First-principles data

HSE06@PBE gives InAlO₃ in R3c, rhombohedral a calculated electronic band gap of 4.04 eV.
Experimentally, Ta2O5 (Pmmm) has a volume of 12.73 Å³/atom (diffraction). WC predicts that Ta₂O₅ in I4/mmm, tetragonal has an average volume per atom of 18.8 A^3/atom.
vdW-DF-C09 gives ordered RuCl₁.₅Br₁.₅ in Amm2, orthorhombic (uniaxially strained by +3% along [100]) an average volume per atom of 22.8 A^3/atom.
Measurements on unstrained In2Ge2O7 (C2/m) find a band gap of 4.43 eV. PBE+D3 predicts that thortveitite-type In₂Ge₂O₇ in C2/m, monoclinic (uniaxially strained by +2.4% along [001]) has a calculated electronic band gap of 1.92 eV.
DFT-LDA predicts that SbB3N4 in Pmm2 has a density of states within about 0.2 eV of the Fermi energy of 0.209 states/eV per atom.
DFT (PBEsol) gives LaYPt₄Si₄ in Cmmm, orthorhombic (uniaxially strained by -1% along [100]) a density of states within about 0.2 eV of the Fermi energy of 0.367 states/eV per atom, an energy difference ΔE with respect to the unstrained lattice of 0.444 meV per atom and a longitudinal stress in uniaxial tension (+) or compression (−) of -0.703 GPa.
MACE-MPA-0+D3(BJ) (machine-learned potential) predicts that MgSiO₃ in R32, rhombohedral has a lowest ω_opt(Γ) (< 0 if imaginary) of 213.2 1/cm.
DFT (PBEsol) predicts that HfTi₂NiSi₄ in Pm, monoclinic (at a pressure of 15 GPa) has a N(EF) of 0.448 states/eV per atom.
DFT-LDA gives ε-NbN (starting from the P63/mmc structure) a density of states within about 0.2 eV of the Fermi energy of 0.509 states/eV per atom and a total energy with respect to the WC structure type of 196.7 meV per atom.
PET-OMat-S (machine-learned potential) gives CoPdSi2 in P21 (-1.5% biaxial strain in the (001) plane) an average volume per atom of 12.5 A^3/atom.
PET-OMat-S (machine-learned potential) predicts that Fe₅SnN₆ in C2/m, monoclinic has an isotropic shear modulus μ (Hill approximation) of 68.14 GPa, a Hill-averaged Young's modulus of 185.5 GPa, a Poisson's ratio (Voigt–Reuss–Hill average) of 0.361, a longitudinal sound velocity vl (polycrystalline) of 6.575 km s⁻¹, an aggregate shear-wave velocity VS of 3.064 km s⁻¹ and a Debye temperature from elastic constants of 490.4 K.
SevenNet-l3i5 (machine-learned potential) predicts that RuCo₅ in P3̄m1, trigonal (-3.6% biaxial (0001) strain at constant perpendicular cell length) has an energy difference ΔE with respect to the unstrained lattice of 43.46 meV per atom and a mean in-plane normal stress in the tension-positive convention of -16.49 GPa.